DFT results

Ga2Al6As5Sb3 in Cm was studied in HSE06, where its theoretical widest gap near the Fermi level equals 1.267 eV and its theoretical gap between filled and empty levels equals 1.267 eV.
A neutral iron vacancy in calcite-type ferric borate (40 atoms per supercell) was studied in PBEsol (remark: doubtful), where its theoretical widest gap near the Fermi level equals 0.239 eV and its theoretical gap between filled and empty levels equals 0.239 eV.
Within HSE06, a vanadium atom occupying a silicon lattice site in 3C-carborundum (substituted fraction x = 1/27) (remark: doubtful) is found to have a theoretical widest gap near the Fermi level of 1.392 eV. In experiments on undoped SiC (β (cubic, diamond-type), F-43m), the band gap is 2.2 eV.
Within HSE06, a neutral sulfur vacancy (site 4 of 7) in monoclinic Re2Mo3S7Te3 in Cm (30 atoms per supercell) is found to have a theoretical widest gap near the Fermi level of 0.298 eV and a theoretical gap between filled and empty levels of 0.298 eV.
A neutral tellurium vacancy (next to 3 Cd and 1 Mg) in monoclinic ZnCd3MgTe5 in Cm (30 atoms per supercell) was studied in r²SCAN, where its theoretical widest gap near the Fermi level equals 1.474 eV and its theoretical gap between filled and empty levels equals 1.474 eV.
A gallium atom occupying a magnesium lattice site (site 2 of 2) in rhombohedral WZnMg2O6 in R3 (substituted fraction x = 1/8) was studied in PBEsol (remark: doubtful: the cell isn't fully relaxed), where its theoretical widest gap near the Fermi level equals 2.822 eV and its theoretical gap between filled and empty levels equals 0.000 eV.
Within PBE0-1/3, tetragonal Mg3BN3 (magnesium boronitride) in P4/mmm is found to have a theoretical widest gap near the Fermi level of 2.679 eV and a theoretical gap between filled and empty levels of 2.679 eV.
A neutral zinc vacancy in tetragonal SnZn2Se4 in P-42m (28 atoms per supercell) was studied in DSH, where its theoretical widest gap near the Fermi level equals 1.425 eV, its theoretical gap between filled and empty levels equals 1.425 eV, its net spin moment of the cell equals 2 μB and its largest spin moment on one atom equals 0.329 μB.
Within r²SCAN, the neutral oxygen self-interstitial in rhombohedral MoSc2MgO6 in R3 (40 atoms per supercell) is found to have a theoretical widest gap near the Fermi level of 1.726 eV and a theoretical gap between filled and empty levels of 0.465 eV.
monoclinic Pb6S2Se3Te in Pm was studied in HSE06, where its theoretical widest gap near the Fermi level equals 0.728 eV and its theoretical gap between filled and empty levels equals 0.728 eV.
Within PBEsol, a gold atom occupying a nickel lattice site in hexagonal BaNiO3 (barium nickel trioxide) in P63mc (substituted fraction x = 1/6) is found to have a theoretical widest gap near the Fermi level of 0.905 eV and a theoretical gap between filled and empty levels of 0.000 eV.
Within HSE06, a titanium atom occupying an yttrium lattice site in rhombohedral MoY3O6 in R-3 (doped with 8.33% titanium) is found to have a theoretical widest gap near the Fermi level of 2.709 eV, a theoretical gap between filled and empty levels of 2.709 eV, a net spin moment of the cell of 13 μB and a largest spin moment on one atom of 1.981 μB.
A bromine atom occupying a chlorine lattice site (site 1 of 2) in trigonal Bi2STeCl2 in P3m1 (substituted fraction x = 1/8) was studied in HSE06+D3(BJ), where its theoretical widest gap near the Fermi level equals 1.545 eV and its theoretical gap between filled and empty levels equals 1.545 eV.
A zinc atom occupying a copper lattice site in 2H delafossite copper(I) aluminate (substituted fraction x = 1/8) was studied in r²SCAN, where its theoretical widest gap near the Fermi level equals 1.182 eV and its theoretical gap between filled and empty levels equals 0.000 eV.
Within HSE06, Nb substituting for Ga in Ga2Te5 in I4/m (6.25% Nb) is found to have a theoretical widest gap near the Fermi level of 1.143 eV, a theoretical gap between filled and empty levels of 1.143 eV, a net spin moment of the cell of 2 μB and a largest spin moment on one atom of 1.453 μB. When Ga2Te5 (I4/m) is measured, the smallest direct gap is 1.36 eV (film, optical absorption corrected for scattering).
Within CAM-B3LYP, orthorhombic Sr3SiO in Pnma is found to have a theoretical widest gap near the Fermi level of 3.556 eV and a theoretical gap between filled and empty levels of 3.556 eV. Measurements on it find an optical gap of 0.84 eV (from a Tauc plot for a direct gap, at room temperature, by diffuse reflectance, on a pressed powder).